Calculated properties

Q: What does Meep, on r2SCAN give for Sc4SeS4 [C2/m]?
A: The wire-grid extinction ratio at 365 nm is 12.2 dB and the wire-grid transmittance at 365 nm is 77 %.

Q: What does r2SCAN+U give for weberite manganese pyroantimonate (remark: the magnetic order is undecided)?
A: The largest atomic moment is 4.32 μB, the magnetisation is 0.00 T and the lead of parallel spins over the best other order is -7 meV per magnetic atom.

Task: estimate the r2SCAN result for intermetallic Mo3Re2Tc3 [R32].
Answer: shear modulus 114 GPa and Young's modulus 305 GPa

Q: What does r2SCAN+rVV10 give for SiSF8 [R3]?
A: The volume is 14.2 Å³/atom.

Q: What does r2SCAN give for titanium molybdenum carbide (TiMo2C2) [R-3m]?
A: The resistivity at 300 K of a square wire 8 nm wide in r2SCAN is 30.7 μΩ cm.

Q: What does r2SCAN give for tungsten iridium carbide (W5IrC4) [P-6m2]?
A: The density is 16.94 g/cm³, the energy above competing phases is 29 meV/atom, the cohesive energy is 7.91 eV/atom and the states at Fermi level is 0.19 per eV per atom.

Q: What does HSE06 give for Hf3ZrO8 [Pnnn]?
A: The computed least direct gap is 6.17 eV and the computed band gap with spin-orbit coupling is 6.13 eV.

Q: What does r2SCAN give for IrPtTeSe3 [P2/m]?
A: The magnetic moment is 0.00 μB/atom.

Task: estimate the r2SCAN result for IrSbTe [P2_13].
Answer: volume 22.3 Å³/atom

Q: What does r2SCAN give for B1 burnt lime?
A: The volume is 13.8 Å³/atom.
Experimentally, it has a volume of 13.92 Å³/atom (300 K, diffraction).

Q: What does r2SCAN+DMFT at 600 K with no U on the anions, paramagnetic, from the conductivity under 0.5 eV give for Ni10Si2AsO16 [R-3m] (double counting: following, bands: r2scan, kelvin: 600, wavelength: 5000)?
A: The plasma energy of the conductivity under 0.5 eV by DMFT is 1.20 eV.

Q: What does r2SCAN give for L10 NiCu [P4/mmm]?
A: The density is 9.32 g/cm³, the energy above competing phases is 80 meV/atom, the cohesive energy is 4.19 eV/atom and the states at Fermi level is 0.92 per eV per atom.

Task: estimate the r2SCAN result for beryllium platinum sulfide (Be2PtS3) [P-4m2] (temperature: 300).
Answer: lattice thermal conductivity along c at 300 K by the Boltzmann equation in r2SCAN 13.92 W/(m K)

Task: estimate the r2SCAN, harmonic result for Rh3B2 [R-3c].
Answer: lowest optical phonon at Γ (negative if imaginary) by r2SCAN 105 cm⁻¹, highest phonon at Γ without the LO shift by r2SCAN 621 cm⁻¹, lowest phonon among the waves that double the cell (negative if imaginary) by r2SCAN 56 cm⁻¹, most imaginary phonon (negative, or 0 if there is none) by r2SCAN 0 cm⁻¹, top of the phonon spectrum by r2SCAN 644 cm⁻¹ and mean phonon frequency by r2SCAN 305 cm⁻¹

Task: estimate the r2SCAN result for intermetallic ScHfOs2 [Fm-3m].
Answer: computed band gap 0.00 eV

Task: estimate the r2SCAN result for ThSi2-type BaGe2 [I41/amd].
Answer: formation energy -0.58 eV/atom

Q: What does r2SCAN give for intermetallic RuPt2 [P6_3/mmc]?
A: The formation energy is 0.04 eV/atom.

Q: What does HSE06 give for strontium indium gallium oxide (SrInGaO4) [Pnma]?
A: The computed band gap is 3.83 eV.

Q: What does r2SCAN+rVV10 give for zinc gallium telluride (Zn4Ga2Te5) [I4_1/amd]?
A: The volume is 28.1 Å³/atom.

Task: estimate the Boltzmann equation in PET-MAD, on a structure that the potential relaxed and DFT didn't result for VPO5 [Pnma] (temperature: 300).
Answer: mean lattice thermal conductivity at 300 K by the Boltzmann equation in a learned potential 3.92 W/(m K), lattice thermal conductivity in its best direction at 300 K by the Boltzmann equation in a learned potential 6.40 W/(m K), lattice thermal conductivity in its worst direction at 300 K by the Boltzmann equation in a learned potential 2.49 W/(m K), ratio of the best direction's lattice thermal conductivity to the worst's at 300 K by the Boltzmann equation in a learned potential 2.58, mean lattice thermal conductivity with one isotope of each element at 300 K by the Boltzmann equation in a learned potential 3.92 W/(m K) and mean width of the phonons, as a share of their frequency, at 300 K by the Boltzmann equation in a learned potential 2.20 %

Task: estimate the PBEsol result for HfNb5InSb [Pmm2].
Answer: volume 18.5 Å³/atom

Q: What does r2SCAN give for TlPb6MnFeSi6O21 [R-3]?
A: The largest atomic moment is 4.32 μB, the magnetisation is 0.00 T and the lead of parallel spins over the best other order is -4 meV per magnetic atom.

Task: estimate the r2SCAN result for the intermetallic Mn3Ni2Zn(102) surface [P4/mmm].
Answer: work function 4.20 eV

Task: estimate the HSE06 result for delafossite CuYO2 [R-3m].
Answer: highest vibration at Γ, without the longitudinal shift, in HSE06 673 cm⁻¹, strength of the strongest infrared line in HSE06 1396 km/mol per formula unit, strength per volume of all the infrared lines in HSE06 36.10 km/mol per Å³, share of the strongest infrared line in the strength of all, in HSE06 63 % and frequency of the strongest infrared line in HSE06 325 cm⁻¹

Q: What does at 0 K, r2SCAN+D4 give for HgO (mercury monoxide) [P3_221]?
A: The largest clamped Pockels coefficient r is 3.45 pm/V, the largest clamped n³r is 40.7 pm/V and the clamped n³r over the permittivity along the field in the best direction is 4.28 pm/V.

Task: estimate the a learned potential, on a structure that the potential relaxed and DFT didn't result for Ca2Sr7Ge3N6 [P4/mbm].
Answer: volume by a learned potential, on a structure that it relaxed and DFT didn't 20.90 Å³ per atom, formation energy by a learned potential, on a structure that it relaxed and DFT didn't -0.673 eV per atom and energy above rivals by a learned potential, on a structure that it relaxed and DFT didn't 80 meV per atom

Task: estimate the the bands' velocities (r2SCAN, with PBEsol's spin-orbit correction) result for D019 Ir3W (spin-orbit: if heavy).
Answer: plasma energy in r2SCAN, with any correction for spin-orbit coupling 4.57 eV

Q: What does r2SCAN give for the Ba2KSiO4F(112) surface [I4/mcm] (remark: may be polar)?
A: The surface energy is 1.14 J/m2.

Q: What does r2SCAN+rVV10 give for beryllium tin telluride (BeSnTe2) [P3m1]?
A: The shear modulus is 23 GPa and the Young's modulus is 58 GPa.

Task: estimate the r2SCAN result for neodymium nickel antimonide (NdNiSb2) [P4/nmm].
Answer: formation energy -0.80 eV/atom

Q: What does r2SCAN give for CrZnKO4F [C2/c]?
A: The magnetic moment is 0.00 μB/atom.

Task: estimate the r2SCAN result for HfZrO4 [Pmma].
Answer: volume 14.2 Å³/atom